First-principles data

Crystal & Space group & System & Method & Remark & Result & experiment \\
\hline
Y-Sc-Al compound YSc$_2$Al$_6$ & P6/mmm & - & MS-B86bl & - & cell volume per atom 19.6 Å³ per atom & - \\
D022 MoNi3 & I4/mmm & - & r2SCAN & - & bulk modulus 256 GPa & - \\
Hg2 S1 Se1 Sn1 Te1 & P2$_{1}$ & - & PBEsol & - & average nearest-neighbor distance 2.590 Å; lattice constant a 6.746 Å; b-axis lattice constant 6.637 Å; lattice parameter c 8.588 Å; β angle of the conventional unit cell 109.8 deg; mean distance d$_{avg}$ of the 4 nearest atoms from the Sn site 2.891 Å & - \\
zinc tungsten nitride Zn$_3$WN$_4$ & I$\bar{4}$2m & - & PET-OMAD-S (machine-learned potential) & - & Hill-averaged shear modulus G$_H$ 61.64 GPa; Young's modulus (Voigt–Reuss–Hill average) 163.4 GPa; C$_{11}$ 215.0 GPa; C$_{12}$ 125.3 GPa; C$_{13}$ 128.6 GPa; C$_{33}$ 209.7 GPa & - \\
ordered BeS$_{0.2}$Te$_{0.8}$ & R3m & - & GFN1-xTB (tight binding) & - & lowest q = 0 optical phonon frequency ν$_{opt}$ (minus sign if imaginary) 57.52 cm⁻¹ & - \\
CdSbO2F & P21/m & +0.5% biaxial strain in the (100) plane & rVV10 & without LO-TO splitting & highest Γ-point phonon frequency 613 cm⁻¹ & - \\
Mg$_3$Al$_3$Sb$_3$SO$_2$ & Cm & - & HSE06 & doubtful: the cell's symmetry or starting geometry may have kept it from a lower structure & ΔH$_f$ -1.06 eV per atom & - \\
TiAs & P-6m2 & -2% biaxial strain in the (0001) plane & HSE06 & - & calculated band gap 0.00 eV & unstrained TiAs (P63/mmc): band gap 0 eV (metallic, no gap) \\